Calculated properties

Within r²SCAN, tetragonal CuBa2Se3 (space group P4/nmm) is found to have a formation energy per atom of -1.7 eV atom⁻¹.
Within r2SCAN+U, tetragonal MoNaO2 (space group I4_1/amd) is found to have a shear modulus of 84 GPa and a Young's modulus E of 209 GPa.
Experiment gives InSb (F-43m) a formation enthalpy of -30.5 kJ/mol. Within r2SCAN+rVV10, indium monoantimonide is found to have a formation energy per atom of -0.2 eV atom⁻¹.
monoclinic PmP2O6Br (space group P2_1/c) was studied in r2SCAN+rVV10, where its cell volume per atom equals 16 Å³/atom.
Within r²SCAN, LaZrO2 (space group P3) is found to have a formation energy per atom of -3.0 eV atom⁻¹.
Within r2SCAN+rVV10, trigonal Sc2Mg2Te5 (space group P-3m1) is found to have a calculated density of 4.50 g/cc, an energy above the convex hull of competing phases of 207 meV per atom, a cohesive energy per atom of 3.78 eV atom⁻¹ and a DOS at the Fermi level of 0.42 per eV per atom.
Within r²SCAN, hexagonal ReTaB4 (space group P-6m2) is found to have a cell volume per atom of 10 Å³/atom.
Within r2SCAN+rVV10, triclinic Mg2LaAsS5 (space group P-1) is found to have a formation energy per atom of -1.5 eV atom⁻¹.
Measurements on TeO2 (P43212) find a band gap of 3.69 eV (powder, 295 K, diffuse reflectance). Within r2SCAN+D4, monoclinic tellurium(IV) oxide (space group P2_1/c) is found to have a calculated energy gap of 3.1 eV.
trigonal MnCuNaSe2 (space group P3m1) was studied in r²SCAN, where its magnetisation μ₀M with spins free to rotate equals 0.00 T and its resultant moment per magnetic site with spin orientations relaxed equals 0.00 μB.
Within r2SCAN+U, orthorhombic WCu3O5 (space group Pma2) is found to have a calculated density of 6.14 g/cc, an energy above the convex hull of competing phases of 74 meV per atom and a DOS at the Fermi level of 0.03 per eV per atom.
Within r2SCAN+rVV10, monoclinic Mo6AgTe6 (space group C2/m) is found to have a magnetic moment per atom of 0.0 μ_B/atom.
Within r2SCAN+rVV10, trigonal BiPdCo2 (space group P3) is found to have a cell volume per atom of 17 Å³/atom.
monoclinic GaPd7Mn13 (space group C2) was studied in r²SCAN, where its shear modulus equals 51 GPa and its Young's modulus E equals 133 GPa.
monoclinic W2Co2NiLi2Na2O11 (space group C2) was studied in r2SCAN+U, where its formation energy per atom equals -1.9 eV atom⁻¹.
orthorhombic AgCaSrF5 (space group Pna2_1) was studied in r²SCAN, where its calculated density equals 4.86 g/cc, its energy above the convex hull of competing phases equals 42 meV per atom and its cohesive energy per atom equals 4.82 eV atom⁻¹.